Computed values

K2NiS2 (space group I4/mmm) was studied in r2SCAN+rVV10, where its volume equals 30.1 Å³/atom.
KFe(CN)2 (space group C2/m) was studied in r2SCAN, where its volume equals 16.1 Å³/atom.
CaFe4P4 (space group P4/mmm, No. 123) was studied in r2SCAN+rVV10, where its volume equals 15.4 Å³/atom.
Within r2SCAN, K2Mo4O13 (space group P-1) is found to have a volume of 15.0 Å³/atom. Experimentally, K2Mo4O13 (P-1) has a volume of 14.75 Å³/atom (diffraction).
Within r2SCAN+rVV10, PtSeS (space group P3m1) is found to have a volume of 19.8 Å³/atom.
TlBiS2 (space group C2/c, No. 15) was studied in r2SCAN+rVV10, where its volume equals 27.4 Å³/atom. Experimentally, TlBiS2 (R-3m) has a volume of 26.59 Å³/atom (295 K, diffraction).
Within r2SCAN+rVV10, Lu2OSe2 (space group P21/c, No. 14) is found to have a volume of 21.1 Å³/atom.
Within PBE, Ni4H3 (space group Pm-3m, No. 221) is found to have a volume of 7.1 Å³/atom.